First-principles data

sodium iridate in C2/m, no. 12 | HSEsol (remark: without LO-TO splitting) | highest phonon wavenumber at q = 0 (without LO–TO splitting): 601 cm^-1
Pb4FeSb6S14 in P21/c, no. 14 | vdW-DF-cx (remark: it relaxed far from the starting structure) | magnetic moment per atom: 0.00 Bohr magnetons per atom
orthorhombic calcium metagermanate perovskite | PBEsol | formation enthalpy: -2.35 eV per atom; vs measured: CaGeO3 (triclinic, P-1): formation enthalpy -1285.3 kJ/mol (298 K)
indium(III) fluoride in R-3c, no. 167 | optB86b-vdW | a-axis lattice constant: 5.198 Å | unit-cell edge length c: 14.765 Å; vs measured: a = 5.41, c = 14.377 Å (diffraction)
YbAgGe in P-62m, no. 189 | rVV10 | magnetic moment per atom: 0.00 Bohr magnetons per atom
Ti2Ga in P63/mmc | BEEF-vdW | magnetic moment per atom: 0.00 Bohr magnetons per atom
Li2ZnGe in F-43m, no. 216, with r2SCAN cell and atomic positions | HSE06 | calculated direct band gap: 1.31 eV
HgF2 in Fm-3m | r2SCAN | volume: 14.3 Å³ per atom; vs measured: volume 14.17 Å³/atom (diffraction)
cubic Sc2O3 in Ia-3 | HSE06 | volume: 11.8 Å³ per atom; vs measured: volume 11.96 Å³/atom (diffraction)
chalcopyrite copper gallium telluride | OFR2 | a-axis lattice constant: 5.978 Å | unit-cell edge length c: 11.928 Å; vs measured: a = 6.013, c = 11.92 Å (chalcopyrite)
rubidium hexafluorozirconate in P-3m1, no. 164 | revPBE | volume: 20.6 Å³ per atom; vs measured: volume 17.60 Å³/atom (diffraction)
alpha-InCl in P213 | PBE+D3 | a-axis lattice constant: 12.241 Å; vs measured: a = 12.373 Å (β (yellow, cubic))
AuCu3-type LuPt3 | optB88-vdW | a-axis lattice constant: 4.085 Å; vs measured: a = 4.027 Å (X-ray powder diffraction)
half-Heusler zirconium nickel tin | revPBE+D3 | formation enthalpy: -0.71 eV per atom
wurtzite-stannite copper cadmium germanium sulfide in Pmn21, no. 31 | rVV10 | calculated direct band gap: 0.12 eV; vs measured: band gap 2.05 eV (orthorhombic)
cubanite (CuFe2S3) in Pnma, no. 62 | LDA (remark: it relaxed far from the starting structure) | local spin moment on Fe: 0.00 Bohr magnetons; vs measured: ordered moment 3.2 μB (orthorhombic cubanite, single crystal, for Fe, neutron diffraction)
magnesium aluminum oxide spinel | revPBE | total (electronic + ionic) dielectric constant: 8.9; vs measured: static permittivity 8.3 (spinel, single crystal, 298 K)
molybdenum pentafluoride in C2/m, no. 12 | LAK | calculated electronic band gap: 0.89 eV
rhombohedral antimony tritelluride in R-3m, no. 166 | optB86b-vdW | volume: 32.6 Å³ per atom; vs measured: volume 31.24 Å³/atom (diffraction)
CuFeSe2 in P-42m | r2SCAN | calculated electronic band gap: 0.59 eV
half-Heusler MnIrSn | optB86b-vdW | formation enthalpy: -0.08 eV per atom
CsCl-type LaAg in Pm-3m | r2SCAN+D3 | formation enthalpy: -0.24 eV per atom
barium magnesium niobate in P-3m1, no. 164 | revPBE | volume: 14.3 Å³ per atom; vs measured: volume 13.65 Å³/atom (diffraction)
Pb2V2O5(SeO3)2 in P-1, no. 2 | vdW-DF2 | calculated electronic band gap: 2.39 eV; vs measured: Pb2V2O5(SeO3)2 (triclinic): band gap 2.39 eV